Computed values

Compound & Symmetry & Case & experiment & Theory & Remark & Result \\
\hline
ZnGa2SiO6 & P2/m & - & - & r2SCAN & - & calculated direct gap E_g^dir 3.29 eV \\
CdVO3 & Imma & - & CdVO3 (Pnma): volume = 13.39 Å³/atom (diffraction) & r2SCAN+U & - & volume 13 Å³/atom \\
In2MoO6 & P2/c & - & - & r2SCAN+rVV10 & - & volume 12 Å³/atom \\
Be4Co3Al5O16 & Pm & - & - & r2SCAN+U & - & total magnetic moment per atom 0.0 Bohr magnetons per atom \\
CrF3 & P21/c & - & CrF3 (R-3c): ordered moment = 3 μB (for Cr, 4.2 K) & r2SCAN+U & - & largest local moment 2.39 μ_B; μ_0M_s 0.00 T; magnetic energy difference ΔE = E_other − E_FM (lowest-energy other order) -10 meV per magnetic atom \\
MnV2O5 & C2/c & - & - & r2SCAN+U & - & ΔH_f -2.4 eV per atom \\
NiFeHfO5 & Pna2_1 & - & - & r2SCAN+U & - & ρ_calc 7.06 g/cm³; signed distance to the hull of all other phases (positive above) 68 meV/atom \\
YPd3Bi3 & Pmm2 & - & - & r2SCAN+rVV10 & - & ρ_calc 10.78 g/cm³; signed distance to the hull of all other phases (positive above) 135 meV/atom; cohesive energy 4.11 eV per atom; density of states at the Fermi level 0.25 per eV per atom \\
Fe3CoGe2 & P3m1 & - & - & r2SCAN+rVV10 & - & largest local moment 2.91 μ_B; μ_0M_s 1.35 T; absolute value of the spin polarization at E_F 17 %; magnetic energy difference ΔE = E_other − E_FM (lowest-energy other order) 46 meV per magnetic atom \\
As2TeSeS & P21/m & - & - & HSE06 & - & calculated direct gap E_g^dir 0.95 eV; calculated fundamental gap including spin–orbit effects 0.88 eV \\
(332) CuAl2-type Cr2B surface & - & without spin polarization & - & r2SCAN & - & E_surf 3.8 J/m2 \\
FePd2 & I4/mmm & - & - & r2SCAN & - & volume 14 Å³/atom \\
Ba3RuNb4O15 & P4/mbm & double counting: following, bands: pbesol, kelvin: 600 & - & PBEsol+DMFT at 600 K, paramagnetic & - & PM-state E_gap (DMFT) 0.0 eV; largest PM-state long-lived site magnetic moment along one axis calculated with DMFT 1.32 μ_B; largest equal-time local moment along one axis in DMFT 1.87 μ_B \\
Y2AgIn2 & Pmc2_1 & - & - & r2SCAN & - & ΔH_f -0.5 eV per atom \\
ScTiOsAu & P4/nmm & - & - & PBEsol & - & ρ_calc 12.07 g/cm³; signed distance to the hull of all other phases (positive above) 196 meV/atom; density of states at the Fermi level 0.91 per eV per atom \\
HfNi3B2 & P6/mmm & - & - & r2SCAN & - & total magnetic moment per atom 0.2 Bohr magnetons per atom \\
GeTa2Te6 & C2/c & - & - & r2SCAN+rVV10 & - & ρ_calc 6.81 g/cm³; signed distance to the hull of all other phases (positive above) 76 meV/atom; cohesive energy 4.24 eV per atom \\
ZrSiSe4 & P2/m & - & - & r2SCAN+rVV10 & - & ρ_calc 4.67 g/cm³; signed distance to the hull of all other phases (positive above) 30 meV/atom; cohesive energy 4.61 eV per atom \\
Zr2Zn2Sn & Cmmm & - & - & r2SCAN & - & ρ_calc 7.62 g/cm³; signed distance to the hull of all other phases (positive above) 53 meV/atom; cohesive energy 3.95 eV per atom; density of states at the Fermi level 0.48 per eV per atom \\
ZnBe2Si3N6 & C2 & - & - & r2SCAN & - & ρ_calc 3.89 g/cm³; signed distance to the hull of all other phases (positive above) 62 meV/atom; cohesive energy 5.51 eV per atom \\
VSbP & P2/m & - & - & r2SCAN+rVV10 & - & ΔH_f -0.4 eV per atom \\
AuV3O6 & P2_1/c & - & - & r2SCAN+U & the magnetic order is undecided & total magnetic moment per atom 0.3 Bohr magnetons per atom \\
Sr3MoTe5 & P2_1/m & - & - & r2SCAN & - & ΔH_f -1.4 eV per atom \\
(01-15) Lu2CoRu3 surface & R-3m & - & - & r2SCAN & - & E_surf 2.2 J/m2 \\